Computed values

| compound | symmetry | case | experiment | theory | result |
|---|---|---|---|---|---|
| rocksalt yttrium monosulphide | Fm$\bar{3}$m | (001) in-plane biaxial strain of -0.8% | unstrained YS (Fm-3m): volume = 20.65 Å³/atom (diffraction) | rev-vdW-DF2 | volume per atom 20.5 Å^3/atom |
| tetragonal C$_{3}$Si$_{2}$Ti | I$\bar{4}$m2 | (001) in-plane biaxial strain of +1% | - | PBEsol | lowest zone-center optical phonon frequency (negative if imaginary) 214.0 1/cm; directionally averaged lattice thermal conductivity κ$_{L}$ at room temperature 103.4 W/m·K; in-plane (⊥ c) lattice thermal conductivity at room temperature 128.3 W/m·K; average κ$_{L}$ at room temperature (isotopically pure) 114.5 W/m·K |